Calculated properties

Within r2SCAN meta-GGA, YGa3O6 (space group P2/c) is found to have an average volume per atom of 11 Å3/atom.
CTeO$_5$ (space group P$\bar{1}$) was studied in r²SCAN+rVV10, where its average volume per atom equals 12 Å3/atom.
gadolinium scandium oxide (GdScO$_3$) (space group Cmcm) was studied in r2SCAN meta-GGA, where its average volume per atom equals 12 Å3/atom. Experimentally, GdScO3 (Pnma) has a volume of 12.47 Å³/atom (diffraction).
manganese telluride (Mn$_3$Te$_4$) (space group Cmmm) was studied in r2SCAN meta-GGA, where its shear modulus G equals 24 GPa and its E-modulus equals 61 GPa.
cobalt palladium platinum silicide (CoPd$_6$PtSi$_4$) (space group P$\bar{6}$2m) was studied in r2SCAN meta-GGA, where its ρ equals 9.93 g/cm^3, its ΔE vs. competing phases equals 57 meV per atom, its cohesive energy per atom equals 5.07 eV atom⁻¹ and its density of states at the Fermi level equals 0.15 per eV per atom.
VNi$_6$Al intermetallic (space group P4/mmm) was studied in r2SCAN meta-GGA, where its net magnetization equals 0.0 μB/atom.
magnesium tin molybdenum selenide (Mg$_2$SnMoSe$_6$) (space group P1) (treated as non-magnetic) was studied in r²SCAN+rVV10, where its ΔE$_f$ equals -0.9 eV atom⁻¹.
sodium copper oxide (NaCu$_2$O$_2$) (space group C2/m) was studied in r²SCAN+U, where its B$_0$ equals 79 GPa.
Ni2Si (space group P-62m) was studied in r2SCAN meta-GGA, where its ΔE$_f$ equals -0.5 eV atom⁻¹. Measurements on Ni2Si (Pnma) find a formation enthalpy of -33.6 kcal/mol (298 K).
Within r2SCAN meta-GGA, copper vanadium oxide (Cu$_{11}$V$_4$O$_{16}$) (space group P$\bar{4}$m2) is found to have a ΔE$_f$ of -1.4 eV atom⁻¹.
Rb$_3$K$_4$Mg$_8$Ga$_8$(NO)F$_{48}$·H$_2$O (space group P1) was studied in r2SCAN meta-GGA, where its average volume per atom equals 14 Å3/atom.
Within r²SCAN+U, actinium iron aluminum oxide (Ac$_2$FeAlO$_6$) (space group R32) is found to have a largest site-resolved magnetic moment of 3.93 μ_B, a magnetization of 0.00 T and an energy by which FM order is favored over the best competing order of -162 meV per magnetic atom.
BaCaGe (space group P63/mmc) was studied in r2SCAN meta-GGA, where its ΔE$_f$ equals -0.6 eV atom⁻¹.
The (100) surface of Ti7WN8 (space group Fm-3m) was studied in r2SCAN meta-GGA, where its specific surface energy equals 1.4 J/m2.
Within r²SCAN+DMFT at 600 K with a fixed double counting, paramagnetic, nickel sulfide (NiS$_2$) (space group Pnnm) (double counting: fixed, bands: r2scan, kelvin: 600) is found to have an energy gap from paramagnetic DMFT of 0.0 eV, a largest screened local moment along one axis from paramagnetic DMFT of 0.48 μ_B and a largest instantaneous local magnetic moment along one axis from DMFT of 1.12 μ_B. Experimentally, NiS2 (cubic pyrite, Pa-3) has a band gap of 0.3 eV (300 K, optical studies).
Bi$_2$SiTe$_5$ (space group P2/m) was studied in r²SCAN+rVV10, where its ρ equals 6.45 g/cm^3, its ΔE vs. competing phases equals 67 meV per atom and its cohesive energy per atom equals 2.96 eV atom⁻¹.